PBE, from the elastic constants gives SrRu2As2 (I4/mmm) a polycrystalline longitudinal sound velocity of 4.25 km/s, a polycrystalline transverse sound velocity of 2.36 km/s and a Debye temperature θ_D calculated from elastic constants of 276 K. As measured, it has a Debye temperature of 271 K (ThCr2Si2-type tetragonal, ceramic, calorimetric, low-temperature heat capacity).
PBE, from the elastic constants gives Al3RhGd2 (P6_3/mmc) a polycrystalline longitudinal sound velocity of 4.86 km/s, a polycrystalline transverse sound velocity of 2.84 km/s and a Debye temperature θ_D calculated from elastic constants of 346 K.